DFT results

According to r2SCAN meta-GGA, hexagonal CdPb₄Te₅ in No. 187 has a cell volume per atom of 41.2 Å³ per atom.
At the PET-OMAD-S (machine-learned potential) level, tetragonal MoNO₂Sr in No. 123 shows a cell volume per atom of 12.3 Å³ per atom.
According to rVV10, monoclinic C₂H₁₀BN in No. 14 (under an applied pressure of 1.5 GPa) has a cell volume per atom of 7.3 Å³ per atom.
At the r2SCAN+rVV10 level, trigonal Mo₂SSe₂Te in No. 156 ((0001)-plane biaxial strain: +1%) shows a cell volume per atom of 21.4 Å³ per atom.
At the DFT (PBEsol) level, KMoOsO6 in P312 (remark: doubtful) shows a cell volume per atom of 15.5 Å³ per atom.
At the DFT (PBEsol) level, cubic Mn₃Sn in No. 225 (remark: not the ground state) shows a cell volume per atom of 13.7 Å³ per atom. Experiment gives Mn3Sn (P63/mmc) a volume of 15.77 Å³/atom (diffraction).
According to HSE06 hybrid DFT, rhombohedral HgPb₄S₅ in No. 166 has a cell volume per atom of 25.3 Å³ per atom.
At the r2SCAN meta-GGA level, Ta3TiC2Ge2 in P3m1 shows a cell volume per atom of 13.9 Å³ per atom.
At the r2SCAN meta-GGA level, rhombohedral CsIO₃ in No. 160 ((0001)-plane biaxial strain: -1.6%) shows a cell volume per atom of 20.0 Å³ per atom. Experimentally, unstrained CsIO3 (R3m) has a volume of 20.37 Å³/atom (296 K, diffraction).
At the r2SCAN meta-GGA level, tetragonal Cd₄S₃Se₂Sn in No. 139 (under an applied pressure of 1 GPa) shows a cell volume per atom of 22.0 Å³ per atom.
At the MACE-MPA-0 (machine-learned potential) level, Zr27O49 in P3m1 (+0.8% biaxial strain in the (11-20) plane) shows a cell volume per atom of 12.1 Å³ per atom.
According to MS-PBEl, trigonal Cd₃Se₅TeZn₃ in No. 156 ((0001)-plane biaxial strain: +1.6%) has a cell volume per atom of 27.7 Å³ per atom.
At the rev-vdW-DF2 level, 6R-S₂Ta in No. 160 ((0001)-plane biaxial strain: -3%) shows a cell volume per atom of 18.1 Å³ per atom. When unstrained S2Ta (Fmm2) is measured, the volume is 35.06 Å³/atom (diffraction).
According to r2SCAN meta-GGA, orthorhombic B₄Mo₃Pt in No. 47 has a cell volume per atom of 10.4 Å³ per atom.
At the EAM (force field) level, Fe2Ni3Pd4 in C2/m shows a cell volume per atom of 13.0 Å³ per atom.
According to PET-OMat-S (machine-learned potential), monoclinic Cu₃SbSe₄ in No. 7 has a cell volume per atom of 23.3 Å³ per atom. Experimentally, Cu3SbSe4 (I-42m) has a volume of 22.59 Å³/atom (diffraction).
According to HSE06 hybrid DFT, tetragonal Au₄MnS₄ in No. 121 has a cell volume per atom of 21.5 Å³ per atom.
According to r2SCAN meta-GGA, tetragonal AuCu₉Sn₂ in No. 123 has a cell volume per atom of 13.7 Å³ per atom.
At the PET-OMAD-S (machine-learned potential) level, SrPbCr2O8 in I-4m2 shows a cell volume per atom of 15.4 Å³ per atom.
According to DFT (PBEsol), Hf3Sn in Pm-3n has a cell volume per atom of 20.9 Å³ per atom.
At the DFT (PBEsol) level, cubic CrFe₂Mn in No. 225 shows a cell volume per atom of 10.8 Å³ per atom.
According to HSE06 hybrid DFT, orthorhombic BCr₂ in No. 70 has a cell volume per atom of 9.1 Å³ per atom. Experiment gives BCr2 (I4/mcm) a volume of 9.67 Å³/atom (diffraction).
According to DFT (PBEsol), monoclinic HfP₄Sr₂Zr in No. 10 (46% unlike-species pairs, P2/m ordering) has a cell volume per atom of 22.0 Å³ per atom.
According to MS0, ZrPdSi in P-62m has a cell volume per atom of 16.3 Å³ per atom.
According to PET-OMAD-S (machine-learned potential), cubic AlAu₂Y in No. 225 has a cell volume per atom of 19.1 Å³ per atom.
At the vdW-DF-cx level, tetragonal AsAu₃Ba₂Pb₄ in No. 115 shows a cell volume per atom of 28.2 Å³ per atom.
According to DFT (PBEsol), monoclinic Mg₂MoN₄Zr in No. 10 has a cell volume per atom of 10.5 Å³ per atom.
According to r2SCAN meta-GGA, tetragonal CuRuZn₂ in No. 131 has a cell volume per atom of 13.0 Å³ per atom.
According to r2SCAN meta-GGA, orthorhombic Ge₂SeTe₂ in No. 36 has a cell volume per atom of 26.8 Å³ per atom.
According to EAM (force field), monoclinic Co₂FeNiPt₄ in No. 10 ((100)-plane biaxial strain: -1%) has a cell volume per atom of 12.7 Å³ per atom.
At the PET-OMat-S (machine-learned potential) level, monoclinic AgAu₃Mg₂Zn₁₀ in No. 8 shows a cell volume per atom of 16.7 Å³ per atom.
According to DFT (PBEsol), orthorhombic PtTi₅ in No. 65 has a cell volume per atom of 15.9 Å³ per atom.